First-principles data

When Gd2MoO2 in I4/mmm is calculated with PET-OMat-S (machine-learned potential), the bulk modulus K is 39 GPa.
We ran LDA on ZrVS2Se2 in P-6m2 (on the lattice of MoVS2Se2) and found that its total magnetic moment per atom is 0.07 μ_B/atom.
We ran WC on In4SiO8 in C2/m (at 16 GPa) and found that its conduction-band effective mass is 0.19 m_e.
We ran GGA-PBEsol on Sr2SnSb2 in Cmc21 and found that its shear modulus (VRH average) is 14.87 GPa, its Young's modulus E in the Hill approximation is 38.87 GPa, its Poisson's ratio νH in the Hill approximation is 0.307, its speed of sound (longitudinal, polycrystalline) is 3.163 km s⁻¹, its isotropic aggregate VS is 1.669 km s⁻¹ and its elastic-constant Debye temperature TD is 172.4 K.
When VMo2Se6 in C2/m is calculated with optB88-vdW (remark: doubtful: it includes the strain energy of another functional's geometry), the formation energy from the elements is -0.61 eV per atom.
When Pb2InPd2RuMg3 in Amm2 is calculated with GGA-PBEsol (remark: without LO-TO splitting), the ω_max(Γ) is 235 cm-1.
When HfCdN2 in I4_1/amd is calculated with PET-MAD-S 1.6 (machine-learned potential), the lowest Γ-point phonon frequency excluding acoustic modes (imaginary reported as negative) is -43.27 cm-1.
When KMoBr6 in R-3m (on the lattice of RbMoBr6) is calculated with r²SCAN, the average nearest-neighbor distance is 2.651 angstrom and the ⟨d⟩ from the K site to its 12 NNs is 3.742 angstrom.
When Pd3Ir2Co in R32 (at the lattice parameters of CoNi2Pd3) is calculated with GGA-PBEsol, the electronic density of states near the Fermi level (within about 0.2 eV) is 1.381 states/eV per atom, the electron spin polarization in an energy window around EF is -8.80 % and the maximum site-projected spin moment is 1.604 μ_B.
We ran r²SCAN on Cr7V in I4/mmm (under 4 GPa) and found that its atomic volume is 11.4 Å3/atom.
When Pd2ZrMg in I-4m2 is calculated with GGA-PBEsol, the atomic volume is 17.1 Å3/atom.
When Co6PtMo in P4/mmm is calculated with PET-OMat-S (machine-learned potential), the formation energy from the elements is 0.02 eV per atom.
We ran GGA-PBEsol on NiPt2Ti3 in P2_1/m and found that its bulk modulus K is 175 GPa.
When C8H8BrNO2 in P2_1 (shear strain of +4.5% between the [100] and [010] directions) is calculated with r2SCAN+D3(BJ), the average nearest-neighbor distance is 1.185 angstrom, the shortest O nearest-neighbour distance is 1.227 angstrom and the d_max from O to its first coordination shell is 1.438 angstrom.
We ran HSE on CrMnP2 in P6_3/mmc (at the lattice parameters of MnWP2) and found that its electronic density of states near the Fermi level (within about 0.2 eV) is 0.293 states/eV per atom, its electron spin polarization in an energy window around EF is 95.33 % and its maximum site-projected spin moment is 4.156 μ_B.
We ran SCAN on ordered Ba0.5Ca0.5Sc2O4 in F-43m (remark: doubtful: it includes the strain energy of another functional's geometry) and found that its formation energy from the elements is -3.64 eV per atom.
We ran PET-OMat-S (machine-learned potential) on TlBa2P2 in Cmc2_1 (remark: without LO-TO splitting) and found that its ω_max(Γ) is 202 cm-1.
We ran GGA-PBEsol on Li2CsICl2 in I-42m (remark: doubtful) and found that its hole eff. mass (directional harmonic avg.) is 3.593 m_e.
When TiMo2AlC2 in P63/mmc is calculated with MACE-MPA-0 (machine-learned potential), the elastic constant C44 is 126.6 GPa, the Poisson's ratio νH in the Hill approximation is 0.260, the speed of sound (longitudinal, polycrystalline) is 7.671 km s⁻¹, the isotropic aggregate VS is 4.367 km s⁻¹ and the elastic-constant Debye temperature TD is 628.9 K.
When CaGa4O7 in C2/c (+1.5% uniaxial strain along [010], other dimensions held) is calculated with HSE, the calculated Eg (direct) is 4.337 eV.
We ran r²SCAN on zinc-blende gallium mononitride in F-43m and found that its bulk modulus K is 196 GPa. When GaN (wurtzite, P63mc) is measured, the bulk modulus is 210 GPa (Brillouin scattering).
We ran GGA-PBEsol on Nb4C5 in I4/m and found that its atomic volume is 11.9 Å3/atom.
We ran rVV10 on thiourea (CH4N2S) in Pnma and found that its atomic volume is 10.5 Å3/atom. When it is measured, the volume is 11.27 Å³/atom (diffraction).
We ran rVV10 on Mn3Sn in P63/mmc (at 2 GPa) and found that its atomic volume is 13.8 Å3/atom.
We ran SevenNet-0 (machine-learned potential) on YCo5 in P6/mmm (+1% uniaxial strain along [11-20]) and found that its atomic volume is 13.9 Å3/atom. Experiment gives unstrained YCo5 (P6/mmm) a volume of 14.02 Å³/atom (diffraction).
We ran SCAN+rVV10 on AgNi3Al4 in P-4m2 (-0.8% axial strain in the [001] direction) and found that its electronic density of states near the Fermi level (within about 0.2 eV) is 0.336 states/eV per atom.
We ran GGA-PBEsol on Pt3HgIn2 in P4/mmm (+4.5% biaxial strain in the (001) plane) and found that its atomic volume is 17.4 Å3/atom.
When TaB3 in R-3m is calculated with HSE, the calculated electronic band gap is 0.00 eV.
We ran GGA-PBEsol on BiCdZnNaKSb in P3m1 and found that its electronic density of states near the Fermi level (within about 0.2 eV) is 0.090 states/eV per atom.
When NiPd2CoFe4 in I4/mmm is calculated with GGA-PBEsol (remark: without LO-TO splitting), the ω_max(Γ) is 304 cm-1.
We ran GGA-PBEsol on dizinc titanate (Zn2TiO4) in P4_322 (biaxially strained by -1.5% in the (001) plane) and found that its calculated electronic band gap is 2.23 eV. As measured, unstrained Zn2TiO4 (cubic inverse spinel, Fd-3m) has an optical gap of 3.56 eV (direct Tauc plot, phase assigned within multiphase powder, diffuse reflectance Tauc plot).
We ran GGA-PBEsol on BaCu2O2 in I41/amd (-1% uniaxial strain along [100]) and found that its conduction-band effective mass is 0.34 m_e.